At the r²SCAN+rVV10 level, monoclinic Ag3Br2Cl6Tl in C2/m, no. 12 shows a mean atomic volume of 24.7 Å³ per atom.
At the r²SCAN level, Y5Ga4 in C2/m shows a mean atomic volume of 24.8 Å³ per atom.
According to r²SCAN+rVV10, triclinic C11H8N2 in P-1, no. 2 has a mean atomic volume of 9.9 Å³ per atom. As measured, it has a volume of 10.83 Å³/atom (296 K, diffraction).
At the r²SCAN level, Na2MgHfO4 in P2/m shows a mean atomic volume of 11.5 Å³ per atom.
According to r²SCAN, orthorhombic BaGa2Ge2Sr2 in Immm, no. 71 has a mean atomic volume of 28.7 Å³ per atom.
At the r²SCAN level, monoclinic Ge14Si17Zn in Pm, no. 6 shows a mean atomic volume of 21.3 Å³ per atom.
At the r²SCAN level, KRhU2S4 in Cmcm shows a mean atomic volume of 23.1 Å³ per atom.
At the r²SCAN level, orthorhombic Au3Ca2Si in Pmm2, no. 25 shows a mean atomic volume of 21.8 Å³ per atom.
At the r²SCAN level, Y3PdSn3 in C2/m shows a mean atomic volume of 25.3 Å³ per atom.
At the r²SCAN level, monoclinic CuNbTaTe4 in Pm, no. 6 shows a mean atomic volume of 24.8 Å³ per atom.
At the r²SCAN level, hexagonal Ge6Ir6La in P6/mmm, no. 191 shows a mean atomic volume of 16.4 Å³ per atom.
At the r²SCAN+U level, monoclinic CMnNa3O7Si in P21/m, no. 11 shows a mean atomic volume of 11.6 Å³ per atom.
According to r²SCAN+U, monoclinic MnO8P2Ti in P21/m, no. 11 has a mean atomic volume of 12.2 Å³ per atom.
At the r²SCAN level, RhIr2Zn5 in I4/mmm shows a mean atomic volume of 13.5 Å³ per atom.
At the r²SCAN level, FePtCu2 in I4/mmm shows a mean atomic volume of 12.8 Å³ per atom.
According to r²SCAN, monoclinic Al5GaZn4 in C2/m, no. 12 has a mean atomic volume of 16.0 Å³ per atom.
According to r²SCAN, Tb2Se3 in Pnma has a mean atomic volume of 24.7 Å³ per atom.
At the r²SCAN+U level, orthorhombic MnCmGe2O7 in Cmme, no. 67 shows a mean atomic volume of 11.8 Å³ per atom.
At the r²SCAN+rVV10 level, C16H9BCl4F2N2O in P-1 shows a mean atomic volume of 12.1 Å³ per atom.
According to r²SCAN, Sc4ZrRu5 in P4/mmm has a mean atomic volume of 16.5 Å³ per atom.
At the r²SCAN level, orthorhombic BaLaSi in Pnma, no. 62 shows a mean atomic volume of 33.9 Å³ per atom.
At the r²SCAN level, tetragonal CrCuGaSe4 in P4122, no. 91 shows a mean atomic volume of 20.6 Å³ per atom.
At the r²SCAN+rVV10 level, Y3InSe2 in Immm shows a mean atomic volume of 25.6 Å³ per atom.
At the r²SCAN level, orthorhombic H3LiMn in Pmmn, no. 59 shows a mean atomic volume of 7.1 Å³ per atom.